How well do first-principles methods describe Ta2AlC (P63/mmc)?

Shear modulus
- expt.: 121 GPa (polycrystal, experiment)
- calculated, LDA: 135 GPa

Young's modulus
- expt.: 292 GPa (polycrystal, experiment)
- calculated, LDA: 334 GPa

Band gap
- expt.: 0 eV (211 MAX phase, a metal, no gap)
- calculated, LDA: 0.00 eV

Bulk modulus
- expt.: 251 GPa (MAX phase)
- calculated, LDA: 214 GPa

Density
- expt.: 11.46 g/cm³
- expt.: 11.82 g/cm³
- calculated, LDA: 12.03 g/cm³